First-principles data

formula  space group  method  remark  result  experimental value
Y2BiO2  #139  DFT-r2SCAN  -  magnetic moment per atom 0.0 μB/atom  -
Zr2Be2I  P-6m2  DFT-PBE  -  magnetic moment per atom 0.0 μB/atom  -
Sr2Ni3  P-3m1  DFT-PBE  -  crystal density 4.58 g/cm3; ΔE vs. competing phases -72 meV per atom; cohesive energy per atom 3.60 eV/atom; N(E_F) 0.82 per eV per atom  -
BaCaSiS4  #62  an estimate of Eu²⁺'s light (r²SCAN+U ΔSCF and a learned potential's force constants, scaled to measurement)  -  estimated photon energy of the 5d–4f luminescence of divalent europium 2.32 eV  -
LaNbO4  #141  DFT-r2SCAN  -  calculated smallest direct gap 4.79 eV  LaNbO4 (monoclinic fergusonite, C2/c): band gap 4.35 eV (powder, UV-vis diffuse reflectance)
Ge, doped with 10^20.22 cm⁻³ Ga, grown at 900 °C  -  HSE (25% exact exchange in Si, 33% in Ge) defect energies with mass action  an upper limit  log10 of the number of compensating elementary charges per cm³ 12  -
C: diamond with 1 C and 3 H added, in charge state +1, structure d39f00  -  Ours   (PBEsol)  -  E_rel (start = 0) -1.00 eV  -
SnSe doped to 10^19 cm⁻³ with lithium, grown at 450 °C in 10^−2.5 bar of hydrogen with the anion chemical potential a fraction 1 of the way from the anion-poor to the anion-rich limit, and subsequently annealed at 275 °C  -  VASP (PBEsol with hybrid band edges)  -  log10 of the hole concentration in cm⁻³ 19.09; log10 of the number of compensating elementary charges per cm³ 14.52; log10 of the solid solubility limit in atoms/cm³ 19.62; solute supersaturation Δμ -0.173 eV  -
recoiling mercury atom in −2.5%-strained AlAs  -  PBEsol with the dimer method  -  barrier for return to the original site 0.0845 eV  -
Ba3Al2SiO8  #156  DFT-r2SCAN  -  magnetic moment per atom 0.0 μB/atom  -
La5P4Se(105) surface  #71  r²SCAN+rVV10  -  surface energy σ 0.8 J/m^2  -
cubic Laves phase SrPt2  -  DFT-r2SCAN  -  magnetic moment per atom 0.0 μB/atom  -
BaLaGa  #63  DFT-PBE  -  magnetic moment per atom 0.0 μB/atom  -
BaPd4Cd  #65  DFT-r2SCAN  -  formation energy -0.5 eV/atom  -
LaB2N3(10-12) surface  #193  r²SCAN+rVV10  -  surface energy σ 1.8 J/m^2  -
Cu: the Cu(100) surface with 2 Cu and 1 Si added, structure 41e3da  -  DFT-r2SCAN  -  E_rel (start = 0) -0.71 eV  -
CaPd5  #123  DFT-r2SCAN  -  formation energy -0.3 eV/atom  -
Nd3Cu4Ge4(001) surface  #71  DFT-r2SCAN  -  surface energy σ 1.4 J/m^2  -
GaAs:Be (N_Be = 10^17.8 cm⁻³, T_growth = 600 °C, anion share = 0.6)  -  HSE (33% exact exchange) defect energies in mass action  -  log10 of the hole concentration in cm⁻³ 17.75; log10 of the solid solubility limit in atoms/cm³ 19.53; solute supersaturation Δμ -0.612 eV  -
BaIr2B2  I4/mmm  DFT-r2SCAN  -  crystal density 10.15 g/cm3; ΔE vs. competing phases -46 meV per atom; cohesive energy per atom 6.34 eV/atom; N(E_F) 0.23 per eV per atom  -
SrLaAl4  #191  DFT-r2SCAN  -  crystal density 3.42 g/cm3; ΔE vs. competing phases 22 meV per atom; cohesive energy per atom 3.75 eV/atom; N(E_F) 0.35 per eV per atom  -
BaSnI  P-3m1  vdW-DF-cx  -  crystal density 5.11 g/cm3; ΔE vs. competing phases 82 meV per atom; N(E_F) 0.04 per eV per atom  -
HfO2:Ti with a 3-fold V_O beside the dopant (Δμ(O) = −4.15 eV)  -  VASP (PBEsol, Makov-Payne)  -  trap depth of the first electron 1.45 eV; E_relax for the first trapped electron 0.955 eV; E_B 0.485 eV  -
Sr7Ni5Ga2O20  C2  r²SCAN+U  -  cell volume per atom 12 Å^3/atom  -